According to HSE06@PBE, Na2Te in Fm-3m (-3% uniaxial strain along [001], other dimensions held) has a calculated energy band gap of 2.87 eV.
According to PBEsol, dolomite-type Cd$_{0.5}$Mg$_{0.5}$CO$_{3}$ in R-3 has a frequency of the lowest Γ-point optical mode (negative values denote imaginary frequencies) of 132.2 1/cm, a lattice thermal conductivity (κ$_{xx}$ + κ$_{yy}$ + κ$_{zz}$)/3 at 300 K of 5.768 W m⁻¹ K⁻¹, a lattice thermal conductivity κ$_{⊥}$ (normal to c) at 300 K of 6.106 W m⁻¹ K⁻¹, a c-axis κ$_{lat}$ at 300 K of 5.091 W m⁻¹ K⁻¹ and a mean phonon thermal conductivity κ$_{ph}$ at 300 K, excluding phonon-isotope scattering of 5.834 W m⁻¹ K⁻¹.
At the PET-OMAD-S (machine-learned potential) level, α-Ti in P63/mmc shows a Hill-averaged shear modulus G$_{H}$ of 47.72 GPa, a Young's modulus (Voigt–Reuss–Hill average) of 124.9 GPa, a single-crystal elastic constant C11 of 174.6 GPa, a single-crystal elastic constant C12 of 79.08 GPa, a single-crystal elastic constant C13 of 68.99 GPa and a single-crystal elastic constant C33 of 195.7 GPa. Measurements on Ti (P63/mmc) find a shear modulus of 45 GPa, a Young's modulus of 110 GPa (approximate), a C11 of 162 GPa (hcp, single crystal), a C12 of 92 GPa (hcp, single crystal, 298 K), a C13 of 69 GPa (hcp) and a C33 of 181 GPa (hcp alpha, single crystal, ultrasonic).
According to HSE06, chalcopyrite LiGaTe$_{2}$ has a calculated energy band gap of 2.37 eV. When it is measured, the band gap is 2.31 eV (chalcopyrite).